## HfLi3CuZn in R3m
DFT-r2SCAN results
volume: 14.5 Å³/atom

## Cs2MgSiTe4 in I-42m
TPSS results
volume: 39.1 Å³/atom

## TiRuCoGa in F-43m, under 8 GPa
DFT-r2SCAN results
volume: 12.5 Å³/atom

## ordered In0.5Ga0.5P0.5As0.5 in Pm
SevenNet-l3i5 (machine-learned potential) results
volume: 25.0 Å³/atom

## CrNiSe2 in P-31m
DFT-r2SCAN results
remark: not the ground state; doubtful
volume: 17.4 Å³/atom

## hexagonal ZnTe in P63mc
vdW-DF3-opt1 results
volume: 28.2 Å³/atom
observed: volume 27.59 Å³/atom (diffraction)

## SrPbCu2Sb2 in P-3m1
BEEF-vdW results
volume: 26.5 Å³/atom

## BaMgAl3 in F222
vdW-DF3-opt2 results
volume: 24.9 Å³/atom

## CaPtNiSi2 in I-4m2
DFT-r2SCAN results
volume: 16.3 Å³/atom

## BaCaS2 in R-3m, +1.6% biaxial strain in the (0001) plane
WC results
volume: 27.4 Å³/atom

## Co2Al2Ge in P-3m1
DFT-PBEsol results
volume: 13.2 Å³/atom

## BGa2As2Sb in P3m1
WC results
volume: 21.1 Å³/atom

## CeCuGe in P63/mmc, -0.8% biaxial strain in the (0001) plane
PET-OMat-S (machine-learned potential) results
volume: 20.5 Å³/atom
observed: unstrained CeCuGe (P63/mmc): volume 20.97 Å³/atom (diffraction)

## TaWRu4Ag2 in C2/m
PET-MAD-S 1.6 (machine-learned potential) results
volume: 14.9 Å³/atom

## Cs3Au3P2 in R-3m
PBEsol+D3 results
volume: 29.4 Å³/atom

## LaTi2Zn in P4/mmm
r²SCAN+D3(BJ)-ATM results
volume: 19.7 Å³/atom

## CoSbS in Pca21
r²SCAN+rVV10 results
volume: 16.4 Å³/atom
observed: CoSbS (Pmn21): volume 17.15 Å³/atom (diffraction)

## YTaAs in I4/mmm, +1.5% (001) biaxial strain
HSEsol results
volume: 20.2 Å³/atom

## NaSr2AcTe4 in P2/m
DFT-r2SCAN results
volume: 37.4 Å³/atom

## tetragonal YNbO4
PET-OMat-S (machine-learned potential) results
volume: 12.8 Å³/atom
observed: YNbO4 (C2/c): volume 12.36 Å³/atom (diffraction)

## Ba4PoTe3 in Pm-3m
DFT-r2SCAN results
volume: 44.7 Å³/atom

## HgSnAsSb in R3m
r²SCAN+D3(BJ) results
volume: 31.3 Å³/atom

## Mg2PbGeAs4 in I-4
SCAN+rVV10 results
volume: 26.5 Å³/atom

## A15 V3Ir in Pm-3n, +1.5% uniaxial strain along [001]
BEEF-vdW results
volume: 13.8 Å³/atom
observed: unstrained V3Ir (Pm-3n): volume 13.70 Å³/atom (diffraction)

## 10H-SiC in P3m1
GFN1-xTB (tight binding) results
volume: 11.3 Å³/atom
observed: volume 10.34 Å³/atom (diffraction)

## ordered Ba0.5Ca0.5N2 in C2
WC results
volume: 15.1 Å³/atom

## TiP-type ZrAs in P63/mmc
PET-OMAD-S (machine-learned potential) results
volume: 19.9 Å³/atom
observed: volume 20.16 Å³/atom (diffraction)

## InTe in R-3m
DFT (LDA) results
volume: 34.2 Å³/atom
observed: InTe (Fm-3m): volume 29.22 Å³/atom (diffraction)

## Al4AsN3 in P3m1
PET-OMAD-S (machine-learned potential) results
volume: 13.0 Å³/atom

## YScAg2 in P4/mmm
PET-OMAD-S (machine-learned potential) results
volume: 21.2 Å³/atom

## WMo5N3 in P3m1
r²SCAN+SOC results
volume: 12.0 Å³/atom

## Ca2HfZrSbP3 in Pm, -0.5% biaxial strain in the (001) plane
DFT-r2SCAN results
volume: 22.7 Å³/atom